{"compound": "B1 AlN", "method": "r2SCAN", "atomic volume [Å^3/atom]": 8.2, "observed": "AlN (P63mc): volume = 10.43 Å³/atom (diffraction)"}
{"compound": "O3 Pb1 Zr1", "space_group": "P4mm, No. 99", "system": "-2% isotropic strain within the (001) plane", "method": "PET-MAD-S 1.6 (machine-learned potential)", "remark": "without LO-TO splitting", "highest-frequency Γ mode without LO–TO splitting [cm-1]": 581}
{"compound": "Ga1 Ge1 Sb1 Se4", "space_group": "I-4m2, No. 119", "method": "PBEsol", "calculated VBM–CBM gap [eV]": 0.00}
{"compound": "WTiS2Se2", "space_group": "P3m1", "method": "PBE", "density of states N(E) averaged over approximately E_F ± 0.2 eV [states/eV per atom]": 0.320}
{"compound": "Ge1 Mg1 O2", "space_group": "P4mm, No. 99", "system": "at 1.5 GPa", "method": "rev-vdW-DF2", "calculated VBM–CBM gap [eV]": 1.20}
{"compound": "C1 Hf2 N3 Ti2", "space_group": "Cm, No. 8", "method": "PET-MAD-S 1.6 (machine-learned potential)", "atomic volume [Å^3/atom]": 10.8}
{"compound": "Fe2Ni", "space_group": "Fd-3m", "method": "PW91", "magnetization M [μB per atom]": 1.72}
{"compound": "ordered Zr0.5Ti0.5N", "space_group": "P-6m2, No. 187", "system": "-1.5% isotropic strain within the (0001) plane", "method": "PBE", "density of states N(E) averaged over approximately E_F ± 0.2 eV [states/eV per atom]": 0.293}
{"compound": "ordered Zr0.5Ti0.5Ge", "space_group": "Pmmn, No. 59", "system": "at 9 GPa", "method": "PBEsol", "density of states N(E) averaged over approximately E_F ± 0.2 eV [states/eV per atom]": 0.368}
{"compound": "Hf1 O6 Sn1 Sr2", "space_group": "I4/m, No. 87", "method": "HSE06@PBE", "calculated VBM–CBM gap [eV]": 5.97}
{"compound": "β-Li3Sb", "method": "GW (G₀W₀@PBE)", "calculated minimum vertical band gap [eV]": 3.055, "observed": "Li3Sb (Fm-3m): smallest direct gap = 3.1 eV (film, optical)"}
{"compound": "Fe9PtNi2", "space_group": "P4/mmm", "method": "WC", "magnetization M [μB per atom]": 2.07}
{"compound": "K1 O3 Pd2", "space_group": "R-3m, No. 166", "system": "+1% isotropic strain within the (0001) plane", "method": "PET-OMat-S (machine-learned potential)", "strain energy per atom [meV atom⁻¹]": 1.643, "mean in-plane stress σ_∥ (positive = tensile) [GPa]": 1.505}
{"compound": "ordered Hf0.25Zr0.25Ti0.5O2", "space_group": "C222, No. 21", "method": "LAK", "remark": "doubtful: it includes the strain energy of another functional's geometry", "ΔH_f [eV per atom]": -3.63}
{"compound": "As2 O10 Sr1 V2", "space_group": "Fdd2, No. 43", "method": "PBE+U", "atomic volume [Å^3/atom]": 13.0}
{"compound": "Ca1 O4 Sr1 V1", "space_group": "I4mm, No. 107", "method": "PBE", "density of states N(E) averaged over approximately E_F ± 0.2 eV [states/eV per atom]": 0.302, "spin polarization near E_F [%]": 81.93, "largest local spin magnetic moment μ_spin [μ_B]": 0.731}
{"compound": "Mn2 Ni4 Pd1 Pt1", "space_group": "Pmm2, No. 25", "method": "PBEsol", "atomic volume [Å^3/atom]": 12.0}
{"compound": "C1 Nb2 Ni2 Ti2", "space_group": "I-4m2, No. 119", "method": "PBE", "atomic volume [Å^3/atom]": 13.8}
{"compound": "Mo3 S5 Se3 Sn1", "space_group": "P3m1, No. 156", "method": "PBE+D3(BJ)", "unit-cell edge length a [Å]": 3.307, "c [Å]": 24.37, "volumetric mass density [g/cm^3]": 5.784, "average nearest-neighbor distance [Å]": 2.490}
{"compound": "Bi3SbTe6", "system": "sheet", "method": "rSCAN", "electron affinity [eV]": 4.27}
{"compound": "L12 Ag3In", "system": "-0.8% isotropic strain within the (111) plane", "method": "PET-OMAD-S (machine-learned potential)", "atomic volume [Å^3/atom]": 17.6, "observed": "unstrained Ag3In (Pm-3m): volume = 17.79 Å³/atom (diffraction)"}
{"compound": "S2 Sn1", "space_group": "I-42d, No. 122", "method": "LDA", "calculated VBM–CBM gap [eV]": 1.59, "observed": "S2 Sn1 (P-3m1): band gap = 2.34 eV (indirect absorption edge at 5-300 K)"}
{"compound": "N1 Ti1", "system": "in the unit cell of HfN", "method": "r2SCAN", "density of states N(E) averaged over approximately E_F ± 0.2 eV [states/eV per atom]": 0.544, "average electron speed at the Fermi level [10⁵ m/s]": 5.825}
{"compound": "MoO2", "space_group": "Pnnm", "system": "on the lattice of MnO2", "method": "PBEsol", "average nearest-neighbor distance [Å]": 1.857, "avg. NN distance at the Mo site (6 neighbors) [Å]": 1.917}